Simulation summary

[PET-OMat-S (machine-learned potential)] As₅NiOs₃Sb₃ (space group Pm), -1% biaxial strain in the (001) plane: energy relative to the unstrained cell = 3.097 meV/atom, mean in-plane stress, positive in tension = -2.691 GPa
[PBEsol] Al₃Ga₂In₂P₇ (space group I4̄m2): lattice constant a = 3.940 Å, lattice constant c = 39.04 Å, density = 3.653 g/cm³, mean distance to the nearest neighbour = 2.393 Å, shortest distance from P to its first shell of neighbours = 2.370 Å, longest distance from P to its first shell of neighbours = 2.516 Å
[rev-vdW-DF2] GeO₄Sn₃ (space group Cm), at 3 GPa: volume = 15.8 Å³/atom
[rVV10] Li2PbSn (space group P4/mmm), +3% uniaxial strain along [110], other dimensions held (remark: doubtful: the k-mesh, or the interpolation on it, may be too coarse): density of states within about 0.2 eV of the Fermi level = 0.402 states/eV per atom, mean Fermi velocity = 9.783 10⁵ m/s
[BLYP] IrO₈Ru₃ (space group C2/m), +1.5% biaxial strain in the (001) plane, other dimensions held: density of states within about 0.4 eV of the Fermi level = 0.620 states/eV per atom, energy relative to the unstrained cell = 8.659 meV/atom, mean in-plane stress, positive in tension = 8.024 GPa
[LDA] tungsten(VI) oxide (WO₃) (space group Pm3̄m), -1.6% uniaxial strain along [001] (remark: doubtful): lowest optical phonon at the zone centre (negative if imaginary) = -269.6 cm⁻¹
[PBE] NaS (space group P63/mmc): density = 1.627 g/cm³, mean distance to the nearest neighbour = 2.776 Å, lattice constant a = 4.835 Å, lattice constant c = 5.552 Å, shortest distance from Na to another atom = 2.776 Å [measured: NaS (α, Na2O2 type, P-62m): density = 2.01 g/cm³]
[PBE] rock-salt titanium monocarbide (remark: without LO-TO splitting): highest zone-center phonon = 514 cm-1
[PET-OMat-S (machine-learned potential)] CoPtNi2 (space group Cmmm): formation energy = -0.03 eV/atom
[LDA] γ′-tetracobalt nitride, spins ferromagnetic: density of states within about 0.4 eV of the Fermi level = 1.284 states/eV per atom, spin polarisation near the Fermi level = -64.89 %, largest spin moment on one atom = 1.863 μB [measured: Co4N (Pm-3m): ordered moment = 1.48 μB (film, for Co, 300 K, XMCD)]
[MACE-MPA-0 (machine-learned potential)] cuprite-type Ag2O (space group Pn-3m): volume = 18.8 Å³/atom [measured: volume = 17.98 Å³/atom (diffraction)]
[PBEsol] CN₃NbW₃ (space group Cm): density of states within about 0.2 eV of the Fermi level = 0.500 states/eV per atom
[r2SCAN] C₄PbSi₃ (space group Cm), on the lattice of SnSi3C4: electron effective mass = 0.48 m_e
[PBEsol] w-BN (space group P63mc), +1.5% uniaxial strain along [0001], other dimensions held: static dielectric constant = 6.9 [measured: unstrained BN (phase not stated): static permittivity = 7.1]
[mBJ] InN₃ScY (space group Cm), +3% shear strain between [001] and [010]: electron effective mass = 0.47 m_e
[rev-vdW-DF2] Al₃O₆Ti (space group R3), +2.25% biaxial strain in the (0001) plane: magnetic moment = 0.10 μB/atom
[LDA] CdPbSe₂ (space group R3̄m) (remark: without LO-TO splitting): highest zone-center phonon = 160 cm-1
[MACE-MPA-0 (machine-learned potential)] rock-salt hafnium monoxide, on the lattice of HfC (remark: without LO-TO splitting): highest zone-center phonon = 189 cm-1
[PBE] VTi3Si4 (space group Pmmm), +1% biaxial strain in the (001) plane: calculated band gap = 0.00 eV
[PBEsol] GePt₂ (space group Pnma), on the lattice of Ni2Ge: density of states within about 0.4 eV of the Fermi level = 0.307 states/eV per atom
[GW (G0W0 from PBE)] zinc-blende lead(II) telluride: calculated smallest direct gap = 1.508 eV [measured: PbTe (rocksalt, Fm-3m): smallest direct gap = 0.32 eV (300 K)]
[PBE] Cr3Si-type Mo₃Pt, -2.4% uniaxial strain along [111]: density of states within about 0.2 eV of the Fermi level = 0.987 states/eV per atom
[PET-OMAD-S+D3(BJ) (machine-learned potential)] Hf3ZrS5Se3 (space group Pm): formation energy = -1.56 eV/atom
[PBE] BiCuNb₂O₆ (space group Pmm2) (remark: doubtful: the gap is so narrow that the bands may be inverted): hole mass (harmonic mean over directions) = 0.774 m_e
[PBE] FeMo (space group R3̄m) (remark: not the ground state): formation energy = 0.32 eV/atom
[PBEsol] GaIn₂N₅Sc₂ (space group R3m), +1% biaxial strain in the (0001) plane: strain normal to the (0001) plane = -0.506 %
[WC] rock-salt aluminum nitride: calculated smallest direct gap = 5.629 eV [measured: AlN (F-43m): smallest direct gap = 5.93 eV (film, spectroscopic ellipsometry)]
[rVV10] WPtSe4 (space group P2/m), at 1 GPa: density of states within about 0.2 eV of the Fermi level = 0.557 states/eV per atom
[PBE] PbZn (space group Pm3̄m): bulk modulus = 43 GPa
[SevenNet-0 (machine-learned potential)] GaB4P4As (space group R3m) (remark: without LO-TO splitting): highest zone-center phonon = 681 cm-1
[HSE06@PBE] Ga2SeS (space group P3m1), -3% biaxial strain in the (0001) plane: calculated smallest direct gap = 2.667 eV
[TPSS] GaN₂Y (space group R3̄m): hole mass (harmonic mean over directions) = 0.648 m_e, elastic constant C11 = 305.6 GPa, elastic constant C12 = 140.8 GPa, elastic constant C13 = 95.53 GPa, elastic constant C33 = 331.4 GPa